| Formula | Symmetry | Functional | Incompressibility [GPa] | expt. |
|---|---|---|---|---|
| Ga₃Ti₂Zr₃ | P6₃/mcm | r²SCAN | 118 | - |
| Sn₂Ca₂BaO₇ | Cmc2₁ | r²SCAN | 140 | - |
| HfZr2Fe9 | R-3m | r²SCAN | 156 | - |
| AlRhCe | Pnma | r²SCAN | 94 | - |
| CrNi₂Se₄ | C2/m | r²SCAN | 73 | - |
| YFe | Cmcm | r²SCAN | 62 | - |
| Sc3CuAl3Si2 | P-62m | r²SCAN | 107 | - |
| InFe₂Sc₆ | Immm | r²SCAN | 67 | - |
| Rh₃La₄ | I-43d | r2SCAN+rVV10 | 65 | - |
| Fe4Al2C | I41/amd | r²SCAN | 156 | - |
| K2TiO3 | Cmcm | r2SCAN+rVV10 | 65 | - |
| cubic pyrochlore Nb₂Ca₂O₇ | - | r²SCAN | 155 | - |
| SnGa₆Te₁₀ | C2 | r2SCAN+rVV10 | 23 | SnGa6Te10 (P3121): bulk modulus = 21.6 GPa (polycrystal, 97% dense, 298 K, ultrasonic) |
| Pt₃Co | Pm-3m | r2SCAN+rVV10 | 255 | - |
| Co₂₁Re₂B₆ | Fm-3m | r²SCAN | 265 | - |
| B19 PtNb | - | r²SCAN | 241 | - |
| RhPd | R-3m | r²SCAN | 226 | Rh0.5Pd0.5 (fcc solid solution, Fm-3m): bulk modulus = 223 GPa (300 K, synchrotron XRD in diamond anvil cell) |
| Sr2LaBiO6 | P21/c | r²SCAN | 117 | - |
| Bi₂Ca₃O | Pbam | r2SCAN+rVV10 | 41 | - |
| MgFeCrO4 | P4122 | r2SCAN+U | 192 | - |
| Pb2AsTe4 | C2/m | r2SCAN+rVV10 | 36 | - |
| InAuI₄ | I-4 | r2SCAN+rVV10 | 14 | - |
| Ti₃Zn₂O₈ | P6₃mc | r²SCAN | 164 | - |
| Al₄GdLa | F-43m | r²SCAN | 75 | - |
| Y5Bi3 | P63/mcm | r2SCAN+rVV10 | 64 | - |
| Co3Ge5Si | C2/m | r²SCAN | 119 | - |
| Ga₃ZnIr₄ | P4/mmm | r²SCAN | 247 | - |
| Ti₆O₇ | P-1 | r²SCAN | 214 | - |
| orthorhombic NiTiSi | - | r²SCAN | 187 | - |
| Co₂Ce₃Si₄ | C2/m | r²SCAN | 87 | - |
| Mg₃TiO₈B₂ | Pmc2₁ | r2SCAN+rVV10 | 151 | - |
| Ta₂ZrN | P4/nmm | r²SCAN | 216 | - |